Calculations on the (10-2) surface of In6Se7 [P21/m] with r2SCAN+rVV10 yield a surface energy of 0.41 J m⁻².

With r2SCAN+rVV10, we obtain for Ge$_{2}$TeSe [R3m] a bulk modulus of 31 GPa. When Ge2TeSe (alloy, R3m) is measured, the bulk modulus is 43 GPa (synchrotron powder XRD in a diamond anvil cell).

With r2SCAN, averaged at 300 K, over all directions, we obtain for HfSiO$_{4}$ (hafnium silicate) [I4$_{1}$/amd] an average effective mass of holes of 2.41 m0.

With HSE06, we obtain for SnGe2Si [Pna21] a theoretical energy gap of 0.92 eV.